DFT results

Crystal & Space group & Case & Theory & Remark & Result & measured \\
\hline
PbCl2 & #11 & biaxial ε_∥ = +0.5%, (100) plane & vdW-DF2 & - & theoretical bandgap energy 3.36 eV & unstrained PbCl2 (orthorhombic, Pnma): band gap 4.86 eV (5 K, from n=1 and n=2 excitons, assumed hydrogenic, exciton series) \\
Sc2Se3 & #70 & - & r²SCAN & - & ω_max(Γ) of the simulation cell 298.5 cm-1 & - \\
Cd6Zn2SSe7 & #156 & biaxial ε_∥ = +4.5%, (0001) plane & HSE06 & - & ε_zz (z normal to the (0001) plane) -3.443 % & - \\
Sn2TiS2Se4 & #164 & biaxial ε_∥ = -1.5%, (0001) plane & r²SCAN+D3(BJ) & - & lowest optical phonon frequency at Γ (imaginary shown as negative) 17.71 cm-1 & - \\
MnPd2Pt & P4/mmm & - & MS-B86bl & - & magnetic moment 1.14 μB per atom & - \\
Li2CN2 & R-3m & - & HSE06 & - & enthalpy of formation -0.72 eV atom⁻¹ & - \\
Cs4AuCuAs2 & #12 & at 6 gigapascals & r²SCAN & - & atomic volume 29.3 Å³/atom & - \\
ZrRhNiZn & #216 & - & r²SCAN & - & enthalpy of formation -0.56 eV atom⁻¹ & - \\
NaBiHf2O6 & #44 & +1% uniaxial strain parallel to [001] & MACE-MPA-0 (machine-learned potential) & - & elastic strain energy 0.676 meV/atom; stress along the uniaxial loading direction (positive for tension) 1.606 GPa & - \\
ordered GeS0.5Te0.5 & #160 & at 4 gigapascals & LDA & without LO-TO splitting & maximum zone-center phonon frequency (no LO-TO splitting) 211 cm-1 & - \\
Ba2HfSe4 & #139 & - & HSE06 & - & theoretical minimum direct band gap 1.380 eV & - \\
InGa3Te3Se & #156 & biaxial ε_∥ = -1.5%, (0001) plane & DSH & - & theoretical bandgap energy 1.51 eV & - \\
Rb2InScS4 & P2/m & - & mBEEF & - & conduction-band effective mass 0.48 mₑ & - \\
InHHfF6 & P1 & - & r²SCAN & doubtful: it includes the strain energy of another functional's geometry & enthalpy of formation -2.97 eV atom⁻¹ & - \\
BaSnN2 & #122 & - & PBEsol+D3(BJ)-ATM & - & static dielectric constant κ 18.1 & - \\
HgIn2Se2Te2 & #5 & - & HSE06 & - & enthalpy of formation -0.49 eV atom⁻¹ & - \\
Cr2Sn & #139 & - & r²SCAN & - & bulk modulus 189 GPa & - \\
NbW & P4/nmm & - & PBEsol & - & atomic volume 16.5 Å³/atom & - \\
MgCu2SiS4 & Pmn21 & - & r²SCAN & without LO-TO splitting & maximum zone-center phonon frequency (no LO-TO splitting) 516 cm-1 & - \\
tetradymite Bi2Te2S & - & - & r²SCAN+rVV10 & doubtful: it includes the strain energy of another functional's geometry & enthalpy of formation -0.36 eV atom⁻¹ & - \\
Sc2ZrGa & #25 & - & PBEsol & - & atomic volume 20.5 Å³/atom & - \\
CdPt & #123 & - & SCAN & - & average DOS within approximately ±0.4 eV of the Fermi level 0.257 states/eV per atom & - \\
CdY2Ag & #123 & biaxial ε_∥ = +1.2%, (001) plane & HISS & without LO-TO splitting & maximum zone-center phonon frequency (no LO-TO splitting) 152 cm-1 & - \\
NaRuF6 & #148 & biaxial ε_∥ = -0.5%, (0001) plane & PET-OMat-S (machine-learned potential) & doubtful: it relaxed to a cell whose proportions differ from the given one's by over 8% & elastic strain energy -0.007 meV/atom; avg. in-plane stress (+ = tension) 0.003 GPa & - \\
Ba2RhTaO6 & #225 & - & PBEsol & without LO-TO splitting & maximum zone-center phonon frequency (no LO-TO splitting) 799 cm-1 & - \\
SnP3 & #25 & - & r²SCAN & doubtful & average v_F 5.498 10⁵ m/s & - \\
MAX-phase V2CGe & - & at 9 gigapascals & r²SCAN & - & theoretical bandgap energy 0.00 eV & V2CGe (MAX phase, P63/mmc) at ambient pressure: band gap 0 eV (a metal, no gap) \\
A15 Nb3Pt & - & - & SevenNet-0 (machine-learned potential) & - & atomic volume 17.6 Å³/atom & volume 16.96 Å³/atom (diffraction) \\
HfZr2 & P6/mmm & - & rev-vdW-DF2 & - & atomic volume 22.4 Å³/atom & - \\
CdGaAsS & #160 & - & r²SCAN & - & conduction-band effective mass 0.07 mₑ & - \\
Cs4ZnAsP & R3m & - & MACE-MPA-0+D3(BJ) (machine-learned potential) & - & atomic volume 42.4 Å³/atom & - \\
NaCl-type SrO & - & +1.6% biaxial strain parallel to (001), zero out-of-plane strain & PBEsol & - & theoretical bandgap energy 3.10 eV & unstrained SrO (Fm-3m): band gap 5.7 eV \\